Simulation summary

| compound | space group | case | method | volume [Å³ per atom] | measured |
|---|---|---|---|---|---|
| Sn2Si4C5Ge | P3m1 | - | rev-vdW-DF2 | 13.9 | - |
| Al4 As3 Sb1 | P-43m | - | revTPSS | 24.5 | - |
| Co1 Pd1 | Cmmm | - | MACE-MPA-0 (machine-learned potential) | 13.4 | - |
| PbSnBr6 | P312 | - | vdW-DF-C09 | 34.0 | - |
| Cd1 Pb1 Te2 | C2/m | -0.5% biaxial strain in the (001) plane | PBE | 31.5 | - |
| Se | Pm-3m | +1.2% biaxial strain in the (001) plane | PBE | 23.1 | unstrained Se (P21/c): volume = 29.81 Å³/atom (299 K, diffraction) |
| Al1 Ga1 N8 Y6 | C2/m | - | PBEsol | 12.9 | - |
| Al2 O6 Sc1 Y1 | P-3m1 | +0.8% biaxial strain in the (11-20) plane | SevenNet-l3i5 (machine-learned potential) | 11.4 | - |
| Hf1 N2 Nb1 | P4/mmm | +2% uniaxial strain along [100] | PBEsol | 11.0 | - |
| Ir2WTiO8 | Pm | - | PBE | 11.1 | - |
| As2 Ni1 | Fm-3m | - | PBE | 16.8 | As2 Ni1 (Pnnm): volume = 16.29 Å³/atom (diffraction) |
| Nb1 O4 V1 | Cmmm | +0.5% biaxial strain in the (001) plane | PET-OMat-S (machine-learned potential) | 11.7 | - |